Computed values

Crystal, Space group, Case, measured, Theory, Remark, Result
Sn2Cd2SSe3, Pm, at 2 GPa, -, rev-vdW-DF2, -, electronic DOS in a window of about ±0.2 eV centered on the Fermi energy 0.115 states/eV per atom
H4NiO2BrCl, Cm, -, -, PBE+U, -, net spin moment 0.22 μB per atom
NiAs2S6, P-31m, -, -, DFT (PBE), -, crystallographic density Dx 3.994 g/cm³; mean NN distance 2.371 Å; a-axis length 6.173 Å; c-axis lattice parameter 5.052 Å; S-site bond length averaged over the 2 nearest neighbours 2.420 Å
Mn2LaGe2, I4/mmm, "-4.5% biaxial strain parallel to (001), zero out-of-plane strain", "Mn2LaGe2 (I4/mmm): ordered moment = 3.13 μB (for Mn, roughly, the total of in-plane spiral and ferromagnetic components, at 28 K, by neutron diffraction, on a powder)", DFT (PBE), -, electronic DOS in a window of about ±0.2 eV centered on the Fermi energy 0.627 states/eV per atom; degree of spin polarisation around EF -3.74 %; largest atomic spin magnetic moment 1.947 μ_B; ΔE vs. the undeformed cell 65.04 meV per atom; mean in-plane stress σ∥ (positive = tensile) -13.53 GPa
Co2Y2O3S3, P-4m2, -, -, rSCAN, -, electronic DOS in a window of about ±0.2 eV centered on the Fermi energy 0.515 states/eV per atom; degree of spin polarisation around EF -43.84 %; largest atomic spin magnetic moment 0.838 μ_B
Al2NP, P3m1, -, -, DFT-LDA, -, lowest optical phonon frequency at Γ (imaginary shown as negative) 146.9 cm-1
Sn2GeSi, P-4m2, -, -, DFT (PBEsol), -, E_f 0.09 eV per atom
LiNbSe3, R-3c, at 4 GPa, -, DFT (PBE), -, electronic DOS in a window of about ±0.2 eV centered on the Fermi energy 0.155 states/eV per atom
SnAl2MgO6, R32, pressurized to 12 GPa, -, DFT (PBEsol), -, electron effective mass 0.34 m₀
GaCuI4, I-4, "+2.25% biaxial strain parallel to (001), zero out-of-plane strain", -, HSEsol, -, calculated band gap 2.89 eV
barium zinc oxysulfide, Cmcm, uniaxial strain ε = -2% along [100], "unstrained BaZnOS (Cmcm): band gap = 3.9 eV (powder, diffuse reflectance)", HSE06 hybrid DFT, -, calculated band gap 3.43 eV
TaCu, Pm-3m, -, -, DFT (PBEsol), without LO-TO splitting, top zone-centre optical mode 152 cm-1
SrAl2HfO6, P4/mmm, -, -, PBE0@PBE, -, calculated Eg (direct) 5.311 eV
indium monosulfide, P-6m2, -, InS (Pnnm): volume = 23.29 Å³/atom (diffraction), PBE+D3(BJ), -, volume per atom 26.2 Å3/atom
Sr2N, R-3m, -, -, PBE+D3(BJ), -, electronic DOS in a window of about ±0.2 eV centered on the Fermi energy 0.342 states/eV per atom; mean Fermi velocity ⟨vF⟩ 4.424 10⁵ m/s
Zr2SrBaO6, P4/mmm, -, -, PBE0@PBE, -, calculated Eg (direct) 5.910 eV
magnesium orthogermanate, P-3m1, uniaxial strain ε = +1.6% along [11-20], "Mg2GeO4 (spinel, Fd-3m): optical gap = 5.1 eV (film, spectroscopic ellipsometry)", DFT (PBE), -, calculated band gap 3.32 eV
Ge2SSe, -, "sheet, +1% biaxial strain in its plane", -, WC, -, lowest optical phonon frequency at Γ (imaginary shown as negative) 71.36 cm-1
In2Ag, Fm-3m, -, -, PET-OMat-S (machine-learned potential), without LO-TO splitting, top zone-centre optical mode 115 cm-1
CoF2, P42/mnm, -, -, MACE-MPA-0 (machine-learned potential), -, lowest optical phonon frequency at Γ (imaginary shown as negative) 77.64 cm-1
K3PCl6, Fm-3m, -, -, DFT-LDA, doubtful: it includes the strain energy of another functional's geometry, E_f -1.65 eV per atom
zirconium oxysulfide, F-43m, -, -, DFT (PBEsol), -, electron effective mass 0.44 m₀
WMoS4, -, "sheet, +1% biaxial strain in its plane", -, GFN1-xTB (tight binding), -, ΔE vs. the undeformed cell 2.289 meV per atom; average in-plane stress (tensile positive) 1.182 N/m
V4Ni3MgO12, C2/m, -, -, PBE+U, -, a-axis length 10.39 Å; cell length b 7.404 Å; c-axis lattice parameter 7.382 Å; angle β between the conventional lattice vectors a and c 134.6 deg
ilmenite-type magnesium metagermanate, R-3, -, "MgGeO3 (Pbca): optical gap = 5.68 eV (polycrystal, 295 K, diffuse reflectance)", HSE03, -, calculated band gap 5.85 eV
CaCdO2, P-4m2, -, -, DFT (PBEsol), doubtful, c-axis lattice parameter 4.744 Å
ScY, P-6m2, (0001)-plane biaxial strain: +1.2%, -, SCAN, doubtful, mean Fermi velocity ⟨vF⟩ 2.468 10⁵ m/s
MnIr, P4/mmm, -, -, PW91, -, net spin moment 0.00 μB per atom
V2TaC3, P-6m2, -, -, DFT (PBEsol), -, crystallographic density Dx 7.804 g/cm³; mean NN distance 2.019 Å; a-axis length 3.541 Å; c-axis lattice parameter 12.49 Å; V-site bond length averaged over the 5 nearest neighbours 2.050 Å
W3ReS4Se4, P3m1, at 4 GPa, -, PBE+D3(BJ), -, a-axis length 3.162 Å; c-axis lattice parameter 24.06 Å; crystallographic density Dx 9.421 g/cm³; mean NN distance 2.444 Å
Ni3PtGeSi3, Pm, pressurized to 9 GPa, -, DFT (PBEsol), -, volume per atom 12.4 Å3/atom
α-iron(III) fluoride, -, -, volume = 12.98 Å³/atom (diffraction), PET-OMat-S (machine-learned potential), -, volume per atom 13.7 Å3/atom